With r2SCAN+rVV10, we obtain for RbPuGeS3 in P21/m an effective mass of electrons along the crystallographic b axis of 0.26 mₑ, a me* at 2° from a of 7.5 mₑ and an electron effective mass along a direction 2° from the reciprocal axis c* of 24 mₑ.
With r²SCAN, we obtain for YRh2Zn2 in P4/mbm an elastic constant C11 of 222 GPa, an elastic constant C12 of 134 GPa, an elastic constant C13 of 81.1 GPa, an elastic constant C33 of 239 GPa, an elastic constant C44 of 55.0 GPa and an elastic constant C66 of 51.0 GPa.
With r2SCAN+U, we obtain for LiAlVF6 in P-31c an electron density-of-states effective mass of 0.62 mₑ, a Nc at 300 K of 1.2e+19 per cm³, a splitting between the lowest CB and the next like-spin CB of 0.38 eV, a m*_DOS,h of 49 mₑ, a valence band effective density of states Nv at 300 K of 8.6e+21 per cm³ and an energy offset ΔE to the next same-spin valence band of 0.00 eV.
Calculations on K4BaV2S8 in Ibam with r2SCAN+rVV10 yield an energy separation between the two highest valence bands of 0.00 eV.
Calculations on dibarium magnesium disilicate in P-421m with r²SCAN yield a shear modulus μ of 43.7 GPa, an E of 113 GPa, a lateral contraction ratio ν of 0.29, a ρ of 4.24 g/cm^3, a bulk modulus under hydrostatic loading of 90.2 GPa and an A^U of 0.05. In the lab, Ba2MgSi2O7 (C2/c) shows a bulk modulus of 85 GPa (high-pressure synchrotron X-ray diffraction). In the lab, Ba2MgSi2O7 (phase not stated) shows a density of 4.26 g/cm³ (Eu-doped).
Calculations on EuScAs in I4/mmm with r²SCAN yield an ε2 at 0.5 eV excluding the intraband (Drude) term of 32, an ε2 at 0.75 eV excluding the intraband (Drude) term of 17, an ε2 at 1 eV excluding the intraband (Drude) term of 9.5, an ε2 at 1.25 eV excluding the intraband (Drude) term of 7.3, an ε2 at 1.5 eV excluding the intraband (Drude) term of 6.8 and an ε2 at 2 eV excluding the intraband (Drude) term of 7.3.
Calculations on Ca2YNbO6 in P21/c with r²SCAN yield a number of 4d electrons per yttrium atom in filled states of 1.2, a mean energy of the filled yttrium 4d states measured from the valence band edge of -2.21 eV, a number of 4d electrons per niobium atom in filled states of 2.5, a mean energy of the filled niobium 4d states measured from the valence band edge of -3.18 eV, a number of 2p electrons per oxygen atom in filled states of 5.1 and a mean energy of the filled oxygen 2p states measured from the valence band edge of -1.55 eV.
With r2SCAN+U+rVV10 shifted to the HSE06 gap, we obtain for CsMoH2Br8 in P-1 a static index of refraction (electronic only) of 2.39, an ε∞ of 5.72, a refractive index n (λ = 589 nm) of 1.95, a Δn (long-wavelength limit) of 0.236, a Δn(589 nm) of 0.667 and a direct absorption edge (α = 1 μm⁻¹) of 1.20 eV.